First-principles data

[r2SCAN meta-GGA] TcPt (P-6m2, #187): calculated band gap E_g = 0.00 eV
[DD-RSH-CAM with spin-orbit coupling] BaAl2Se4 (P4/nbm, #125): calculated band gap E_g = 4.43 eV
[HSE06 with spin-orbit coupling] Mg2HfTiO6 (R3, #146): calculated band gap E_g = 5.57 eV
[r2SCAN meta-GGA] NaFe2O4 (Cm, #8): calculated band gap E_g = 0.93 eV
[HSE06 hybrid DFT] K2AuO (Pnnm, #58): calculated band gap E_g = 2.49 eV
[HSE06 hybrid DFT] CuBe2AsS (P4/nmm, #129): calculated band gap E_g = 2.12 eV
[r2SCAN meta-GGA] CeOs2Si2 (I4/mmm, #139): calculated band gap E_g = 0.00 eV
[GW (G0W0 from r²SCAN)] GeSi2O6 (I-42d, #122), start: r²SCAN: calculated band gap E_g = 9.08 eV
[HSE06 hybrid DFT] HgO (Cmcm): calculated band gap E_g = 2.84 eV [measured: HgO (Pnma): band gap = 2.19 eV (powder, photoconductivity)]
[r²SCAN+U+rVV10] NaMnSnO4 (Pnma, #62): calculated band gap E_g = 1.72 eV
[HSE06 hybrid DFT] NiSe6Cl2 (P-1): calculated band gap E_g = 1.95 eV
[r2SCAN meta-GGA] MnCu (Pnma): calculated band gap E_g = 0.00 eV